## CrNbF6 [I4/mmm]
PBE+U results
volume: 18.0 Å³/atom
experimental value: volume = 16.22 Å³/atom (293 K, diffraction)

## ordered Zr0.5Ti0.5N [C2/m]
DFT-PBEsol results
volume: 10.7 Å³/atom

## GaAl2BP4 [Pm]
DFT-PBE results
volume: 18.4 Å³/atom

## Te [C2/m], at 0.5 GPa
rev-vdW-DF2 results
remark: doubtful: it relaxed to a cell whose proportions differ from the given one's by over 8%
volume: 33.1 Å³/atom
experimental value: Te (P3121) at ambient pressure: volume = 34.00 Å³/atom (diffraction)